1. Sr2CaICl5 (Pca21, #29): HSE06 calculated Eg 5.15 eV
2. Dy4MgO4Cl6 (R-3m, #166): HSE06 (remark: 4f levels left out) calculated Eg 5.76 eV
3. Ca2O(OH)2 (R-3m, #166): r2SCAN+rVV10 calculated Eg 4.82 eV
4. YScCl6 (R3, #146): HSE06 calculated Eg 5.46 eV
5. Li2Pb2Te3 (P-3m1, #164): HSE06 calculated Eg 1.72 eV
6. Cu2GaAlTe4 (I-4, #82): HSE06 calculated Eg 1.63 eV; vs measured: Cu2GaAlTe4 (alloy, I-42d): band gap = 1.45 eV (nanostructure)
7. SbF3 (C2/c): HSE06+D3 calculated Eg 5.51 eV; vs measured: SbF3 (Ama2): optical gap = 4.3 eV (UV-vis-NIR absorption edge)
8. Li2CdS2 (P-3m1, #164): HSE06 calculated Eg 3.62 eV
9. NaI (sodium iodide) (P63/mmc, #194): DD-RSH-CAM with spin-orbit coupling calculated Eg 6.17 eV; vs measured: NaI (phase not stated): band gap = 5.9 eV (single crystal, direct)
10. CaHgSn2O6 (R3): HSE06 calculated Eg 2.80 eV
11. Ag2MoO3(TeO3) (R3): HSE06 calculated Eg 3.25 eV
12. Na2HfF6 (sodium hexafluorohafnate) (P21/c, #14): HSE06 calculated Eg 9.33 eV